CoU2F10·8H2O (P21/c): calculated and measured properties

Volume. In the lab it is 9.38 Å³/atom (294 K, diffraction). Calculations give 9.05 Å³/atom with r2SCAN+U+rVV10.

Density. In the lab it is 4.16 g/cm³ (monoclinic). Calculations give 4.31 g/cm³ with r2SCAN+U+rVV10.